Formula & Space group & Case & Theory & Remark & Result & measured \\
\hline
ordered Ge₀.₂Sn₀.₈ & C2/m & - & PBEsol & - & DOS near EF (about ±0.4 eV) 0.109 states/eV per atom & - \\
WNbO₄(010) slab & Cmmm & 14.1 Å thick film & PBEsol & - & work function 4.96 eV & - \\
ordered PbS₀.₅Te₀.₅(010) slab & C2/m & 11.0 Å thick film & HSE06@PBE & doubtful: the step to a band edge, which was taken from another method's bands, may not hold here & calculated E_gap 0.56 eV & - \\
Ti₂CO(112̄0) slab & R3̄m & 9.0 Å thick film & PBEsol & - & average nearest-neighbor distance 2.055 Å; separation of the film's two opposite outermost atomic planes 7.600 Å; smallest interatomic separation 2.008 Å & - \\
chalcopyrite AgGaS2 & I-42d & - & PBEsol & - & volume 20.9 Å3/atom & volume = 21.30 Å³/atom (diffraction) \\
PtSSe & P3̄m1 & freestanding sheet, 4-layer stack & PBE & - & E_vac − E_VBM 4.52 eV & - \\
hexagonal La2O3 & P-3m1 & (11-20) surface, 7.8 Å film & vdW-DF2 & - & E_vac − E_VBM 4.03 eV & - \\
Ti₂InN₃ & P3̄m1 & - & PBEsol & - & a-axis lattice constant 3.067 Å; c-axis lattice parameter 7.667 Å & - \\
α-tungsten disilicide(001) slab & - & 3.9 Å thick film & PW91 & doubtful: it includes the strain energy of another functional's geometry & specific surface energy 2.31 J m-2 & - \\
GaAl₄P₄As(112̄0) slab & R3m & 7.8 Å thick film & r2SCAN & - & specific surface energy 0.95 J m-2 & - \\
orthorhombic tridymite (silica) & C222₁ & (110) facet, 4.4 Å thick film & revPBE & - & calculated direct gap Eg,dir 5.890 eV & bulk SiO2 (P42/mnm): optical gap = 8.75 eV (single crystal, 290 K, optical absorption threshold) \\
CoCu3Al2 & R-3m & Pt substituting for Cu (8-fold site), 8.33% Pt & PBE & - & DOS near EF (about ±0.4 eV) 0.735 states/eV per atom; degree of spin polarisation around EF -31.96 %; net magnetic moment of the simulation cell (spin only) 3.853 μB; maximum site-projected spin moment 0.911 μB & - \\
Hf₂ZrTiO₈ & P2/m & - & PBEsol & - & mean interatomic distance between hafnium and its 6 nearest neighbouring atoms 2.082 Å & - \\
A15 Nb₃Ga & - & - & r2SCAN & - & volume 17.2 Å3/atom & volume = 17.21 Å³/atom (diffraction) \\
LaCd₄ & Fmmm & - & WC & - & DOS near EF (about ±0.4 eV) 0.675 states/eV per atom & - \\
WSSe & P3̄m1 & freestanding sheet, 1-layer-thick film & r2SCAN & - & reciprocal of the direction-averaged inverse hole effective mass 0.457 m_0 & - \\